First-principles data

ordered Cd<sub>0.5</sub>Zn<sub>0.5</sub>S<sub>0.5</sub>Se<sub>0.5</sub> (P3m1, trigonal) by PBE+D3(BJ) → theoretical band-gap energy 0.68 eV [experiment: Cd0.5Zn0.5S0.5Se0.5 (wurtzite, P63mc): band gap 2.45 eV (film, 300 K, optical transmission)]
α-LiAlO2 (R-3m), +1% biaxial strain in the (11-20) plane, other dimensions held by DFT-LDA → static ε<sub>r</sub> 11.6
Ta<sub>2</sub>MoGeSi<sub>5</sub> (Cm, monoclinic) by PET-OMat-S (machine-learned potential) → shear modulus (VRH average) 129.7 GPa, Hill Young's modulus E<sub>H</sub> 312.6 GPa
TiO2 (P3221), on the lattice of GeO2 by PET-OMAD-S+D3(BJ) (machine-learned potential) (remark: without LO-TO splitting) → highest-frequency Γ mode without LO–TO splitting 878 cm-1 [experiment: unstrained TiO2 (rutile, P42/mnm): highest zone-centre phonon 826 cm⁻¹ (B2g, highest Raman-active mode)]
TaRuIrCo (Pmmm, orthorhombic), -0.8% uniaxial deformation along [100] by DFT-LDA → density of states within about 0.2 eV of the Fermi energy 0.867 states/eV per atom, average v<sub>F</sub> 3.954 10⁵ m/s, E<sub>strain</sub> 0.686 meV/atom, uniaxial stress (tension positive) -2.019 GPa
BaYAs (I4/mmm, tetragonal) by SCAN (remark: doubtful: it includes the strain energy of another functional's geometry) → ΔE<sub>f</sub> -0.79 eV per atom
W<sub>2</sub>Mo<sub>2</sub>BP (P2<sub>1</sub>, monoclinic) by PET-MAD-S 1.6 (machine-learned potential) (remark: without LO-TO splitting) → highest-frequency Γ mode without LO–TO splitting 652 cm-1
ordered GaP<sub>0.75</sub>As<sub>0.25</sub> (Amm2, orthorhombic), under 6 GPa pressure by r2SCAN meta-GGA (remark: without LO-TO splitting) → highest-frequency Γ mode without LO–TO splitting 393 cm-1